Simulation summary

According to MACE-MPA-0 (machine-learned potential), rhombohedral ScGaAl₂O₆ in R3 has a Voigt–Reuss–Hill shear modulus of 98.56 GPa, an aggregate Young's modulus Y (VRH) of 254.0 GPa, a C11 of 364.7 GPa, a C12 of 156.6 GPa, a C13 of 112.6 GPa and a C33 of 319.9 GPa.

According to MEAM (force field), tetragonal MnFe₂Ni in P4/mmm has a Voigt–Reuss–Hill shear modulus of 51.49 GPa, an aggregate Young's modulus Y (VRH) of 139.7 GPa, a C11 of 254.6 GPa, a C12 of 96.04 GPa, a C13 of 141.3 GPa and a C33 of 194.1 GPa.

According to DFT (PBEsol), rhombohedral PbCdSeTe in R3m has a Voigt–Reuss–Hill shear modulus of 21.80 GPa, an aggregate Young's modulus Y (VRH) of 57.85 GPa, a C11 of 83.63 GPa, a C12 of 40.43 GPa and a C13 of 44.23 GPa.

At the PBEsol+D3(BJ) level, trigonal CaPb₃I₈ in P-3m1 shows a Voigt–Reuss–Hill shear modulus of 10.54 GPa, an aggregate Young's modulus Y (VRH) of 27.66 GPa, a C11 of 37.91 GPa, a C12 of 13.43 GPa, a C13 of 20.23 GPa and a C33 of 37.82 GPa.

According to GFN1-xTB (tight binding), cubic ordered Al₀.₂₅Ga₀.₇₅N in P-43m has a Voigt–Reuss–Hill shear modulus of 53.17 GPa, an aggregate Young's modulus Y (VRH) of 135.0 GPa, a C11 of 146.6 GPa, a C12 of 73.29 GPa, a C44 of 68.23 GPa and a ν_VRH of 0.270.

At the PET-OMat-S (machine-learned potential) level, hexagonal CsHfBr₃ in P6₃/mmc shows a Voigt–Reuss–Hill shear modulus of 8.82 GPa, an aggregate Young's modulus Y (VRH) of 22.12 GPa, a C11 of 19.24 GPa, a C12 of 7.67 GPa, a C13 of 8.17 GPa and a C33 of 66.52 GPa.

At the DFT (PBEsol) level, tetragonal ThSc in P4/mmm shows a Voigt–Reuss–Hill shear modulus of 30.04 GPa, an aggregate Young's modulus Y (VRH) of 76.82 GPa, a ν_VRH of 0.279, a polycrystalline longitudinal sound velocity of 3.400 km s⁻¹, a speed of sound (shear waves, polycrystal) of 1.883 km s⁻¹ and a Debye temperature (elastic) of 207.8 K.

At the PET-OMat-S+D3(BJ) (machine-learned potential) level, cubic ordered InSb₀.₇₅P₀.₂₅ in P-43m shows a Voigt–Reuss–Hill shear modulus of 20.08 GPa, an aggregate Young's modulus Y (VRH) of 52.66 GPa, a C11 of 63.20 GPa, a C12 of 38.20 GPa, a C44 of 27.59 GPa and a maximum zone-centre phonon frequency ω_max of the modelled cell of 272.3 cm^-1.

According to SevenNet-l3i5+D3(BJ) (machine-learned potential), rhombohedral Zn₂SnSiO₆ in R3 has a Voigt–Reuss–Hill shear modulus of 43.85 GPa, an aggregate Young's modulus Y (VRH) of 120.3 GPa, a maximum zone-centre phonon frequency ω_max of the modelled cell of 687.0 cm^-1, a ν_VRH of 0.372, a polycrystalline longitudinal sound velocity of 5.993 km s⁻¹ and a speed of sound (shear waves, polycrystal) of 2.705 km s⁻¹.

According to DFT (PBE), BaEuO2 in P4/mmm has a Voigt–Reuss–Hill shear modulus of 44.89 GPa, an aggregate Young's modulus Y (VRH) of 113.1 GPa, a largest single-site spin moment (m_max) of 6.683 Bohr magnetons, a ν_VRH of 0.260, a polycrystalline longitudinal sound velocity of 4.453 km s⁻¹ and a speed of sound (shear waves, polycrystal) of 2.537 km s⁻¹.

At the r2SCAN meta-GGA level, alpha-copper indium diselenide shows a Voigt–Reuss–Hill shear modulus of 23.26 GPa, an aggregate Young's modulus Y (VRH) of 61.93 GPa, a C11 of 79.27 GPa, a C12 of 51.77 GPa, a C13 of 52.05 GPa and a C33 of 80.14 GPa. In experiments on it, the shear modulus is 21.81 GPa (polycrystal, 295 K, from pulse-echo speeds of sound) and the Young's modulus is 68.8 GPa (chalcopyrite, ultrasound).

At the MACE-MPA-0 (machine-learned potential) level, orthorhombic FeCoPdNi in Pmmm shows a Voigt–Reuss–Hill shear modulus of 90.74 GPa, an aggregate Young's modulus Y (VRH) of 233.3 GPa and a ν_VRH of 0.285.

At the SevenNet-0 (machine-learned potential) level, InGaAl2O6 in Cm shows a Voigt–Reuss–Hill shear modulus of 57.53 GPa, an aggregate Young's modulus Y (VRH) of 152.8 GPa, a maximum zone-centre phonon frequency ω_max of the modelled cell of 726.4 cm^-1, an energy relative to the composition-weighted average of GaAlO₃ and InAlO₃ in their Cm forms of -30.12 meV per atom, a ν_VRH of 0.328 and a polycrystalline longitudinal sound velocity of 6.721 km s⁻¹.

At the SevenNet-l3i5 (machine-learned potential) level, cubic SnSe₂ (tin diselenide) in Fd-3m shows a Voigt–Reuss–Hill shear modulus of 13.19 GPa, an aggregate Young's modulus Y (VRH) of 34.17 GPa, a C11 of 41.42 GPa, a C12 of 21.09 GPa, a C44 of 15.70 GPa and a ν_VRH of 0.296.

At the DFT (PBE) level, trigonal LiNiO₆I in P312 shows a Voigt–Reuss–Hill shear modulus of 28.95 GPa, an aggregate Young's modulus Y (VRH) of 75.67 GPa, a C11 of 219.4 GPa, a C12 of 76.26 GPa and a C13 of 12.85 GPa.

According to MACE-MPA-0 (machine-learned potential), cubic Ta₁₂GaGe₃ in Fm-3 has a Voigt–Reuss–Hill shear modulus of 80.45 GPa, an aggregate Young's modulus Y (VRH) of 209.6 GPa, a maximum zone-centre phonon frequency ω_max of the modelled cell of 117.9 cm^-1, an energy relative to the composition-weighted average of Ta₃Ge and Ta₃Ga in their Pm-3n forms of -2.582 meV per atom, a ν_VRH of 0.303 and a polycrystalline longitudinal sound velocity of 4.304 km s⁻¹.

According to DFT (PBE), tetragonal Rb₅Ca₂As₃ in I4/mmm (remark: doubtful) has a Voigt–Reuss–Hill shear modulus of 10.86 GPa, an aggregate Young's modulus Y (VRH) of 27.05 GPa, a C11 of 34.63 GPa, a C12 of 14.75 GPa, a C13 of 8.40 GPa and a C33 of 29.16 GPa.

According to DFT-LDA, tetragonal Li₃Cl₂I in I4/mmm has a Voigt–Reuss–Hill shear modulus of 21.09 GPa, an aggregate Young's modulus Y (VRH) of 51.96 GPa, a ν_VRH of 0.232, a polycrystalline longitudinal sound velocity of 4.373 km s⁻¹, a speed of sound (shear waves, polycrystal) of 2.584 km s⁻¹ and a Debye temperature (elastic) of 318.6 K.

According to DFT (PBEsol), zinc-blende Si₀.₅Ge₀.₅ has a Voigt–Reuss–Hill shear modulus of 57.40 GPa, an aggregate Young's modulus Y (VRH) of 139.3 GPa, a ν_VRH of 0.213, a polycrystalline longitudinal sound velocity of 6.324 km s⁻¹, a speed of sound (shear waves, polycrystal) of 3.819 km s⁻¹ and a Debye temperature (elastic) of 453.8 K.

At the PBE+D3(BJ) level, monoclinic ordered HfSe₁.₇₅Te₀.₂₅ in Pm shows a Voigt–Reuss–Hill shear modulus of 25.32 GPa, an aggregate Young's modulus Y (VRH) of 60.79 GPa and a ν_VRH of 0.200.

According to SevenNet-l3i5 (machine-learned potential), monoclinic Ga₄AlAs₂P₂Sb in Cm has a Voigt–Reuss–Hill shear modulus of 32.86 GPa, an aggregate Young's modulus Y (VRH) of 84.08 GPa, a maximum zone-centre phonon frequency ω_max of the modelled cell of 391.5 cm^-1, an energy relative to the composition-weighted average of Ga₄AlAs₄Sb and Ga₄AlP₄Sb in their Cm forms of -4.352 meV per atom, a ν_VRH of 0.280 and a calculated Vickers hardness (empirical relation) of 4.961 GPa.

According to PET-OMat-S (machine-learned potential), monoclinic ordered Sn₀.₄Ge₀.₆ in Cm has a Voigt–Reuss–Hill shear modulus of 29.92 GPa and an aggregate Young's modulus Y (VRH) of 73.99 GPa.

According to CHGNet 0.3.0 (machine-learned potential), monoclinic TiFe₂Ni₃O₈ in C2/m has a Voigt–Reuss–Hill shear modulus of 33.56 GPa, an aggregate Young's modulus Y (VRH) of 92.34 GPa, a maximum zone-centre phonon frequency ω_max of the modelled cell of 570.1 cm^-1, an energy relative to the composition-weighted average of Fe₃Ni₃O₈ and Ti₃Ni₃O₈ in their R-3m forms of -56.27 meV per atom, a ν_VRH of 0.376 and a polycrystalline longitudinal sound velocity of 5.801 km s⁻¹.

According to DFT-LDA, tetragonal KAuCl₄ (potassium tetrachloroaurate) in I4/mcm has a Voigt–Reuss–Hill shear modulus of 2.86 GPa, an aggregate Young's modulus Y (VRH) of 8.23 GPa, a C11 of 28.74 GPa, a C12 of 18.09 GPa and a C13 of 19.06 GPa.

According to PET-OMat-S (machine-learned potential), orthorhombic Y₂Ni₂Ge in Immm has a Voigt–Reuss–Hill shear modulus of 35.50 GPa, an aggregate Young's modulus Y (VRH) of 94.48 GPa, a ν_VRH of 0.331, a polycrystalline longitudinal sound velocity of 4.598 km s⁻¹, a speed of sound (shear waves, polycrystal) of 2.313 km s⁻¹ and a Debye temperature (elastic) of 292.5 K.

According to PET-MAD-S 1.6 (machine-learned potential), rhombohedral InGaC₃N₆ in R3c has a Voigt–Reuss–Hill shear modulus of 33.40 GPa, an aggregate Young's modulus Y (VRH) of 88.27 GPa, a maximum zone-centre phonon frequency ω_max of the modelled cell of 2141 cm^-1, an energy relative to the composition-weighted average of Ga₂C₃N₆ and In₂C₃N₆ in their R-3c forms of 8.793 meV per atom, a ν_VRH of 0.321 and a polycrystalline longitudinal sound velocity of 5.880 km s⁻¹.

According to DFT (PBEsol), wurtzite AlN in P63mc has a Voigt–Reuss–Hill shear modulus of 119.1 GPa, an aggregate Young's modulus Y (VRH) of 298.2 GPa, a C11 of 378.6 GPa, a C12 of 136.3 GPa, a C13 of 106.7 GPa and a C33 of 353.4 GPa. In experiments on it, the shear modulus is 131 GPa (ceramic, average over several tests, plate impact tests), the Young's modulus is 350 GPa (hexagonal, ceramic, approximate), the C11 is 410 GPa, the C12 is 140 GPa (hexagonal, single crystal, extracted by fitting measured SAW data, surface acoustic wave velocities), the C13 is 99 GPa and the C33 is 398 GPa (wurtzite).

According to PET-OMat-S (machine-learned potential), rhombohedral ZnCd₃Te₃Se in R3m has a Voigt–Reuss–Hill shear modulus of 15.51 GPa, an aggregate Young's modulus Y (VRH) of 41.02 GPa, a maximum zone-centre phonon frequency ω_max of the modelled cell of 165.5 cm^-1 and an energy relative to the composition-weighted average of ZnCd₃Te₄ and ZnCd₃Se₄ in their P-43m forms of 9.746 meV per atom.

At the DFT (PBE) level, Mg6SiSn2 in Immm (remark: doubtful) shows a Voigt–Reuss–Hill shear modulus of 31.81 GPa, an aggregate Young's modulus Y (VRH) of 77.19 GPa, a ν_VRH of 0.213, a polycrystalline longitudinal sound velocity of 5.319 km s⁻¹, a speed of sound (shear waves, polycrystal) of 3.212 km s⁻¹ and a Debye temperature (elastic) of 363.4 K.

According to PET-MAD-S 1.6 (machine-learned potential), tetragonal Lu₂Sc₂As₃P in I4/mmm has a Voigt–Reuss–Hill shear modulus of 66.33 GPa, an aggregate Young's modulus Y (VRH) of 159.4 GPa, a maximum zone-centre phonon frequency ω_max of the modelled cell of 300.5 cm^-1 and an energy relative to the composition-weighted average of LuScP₂ and LuScAs₂ in their P4/mmm forms of 7.297 meV per atom.

According to PET-OMat-S (machine-learned potential), half-Heusler ScAuSn has a Voigt–Reuss–Hill shear modulus of 39.69 GPa, an aggregate Young's modulus Y (VRH) of 103.3 GPa, a C11 of 121.0 GPa, a C12 of 69.55 GPa, a C44 of 53.12 GPa and a ν_VRH of 0.301.

At the PET-OMat-S (machine-learned potential) level, MgHg3Ge2Se8 in C2 shows a Voigt–Reuss–Hill shear modulus of 15.21 GPa, an aggregate Young's modulus Y (VRH) of 38.43 GPa, a maximum zone-centre phonon frequency ω_max of the modelled cell of 276.7 cm^-1, an energy relative to the composition-weighted average of Hg₂GeSe₄ and Mg₂GeSe₄ in their I-4 forms of -0.108 meV per atom, a ν_VRH of 0.263 and a polycrystalline longitudinal sound velocity of 2.819 km s⁻¹.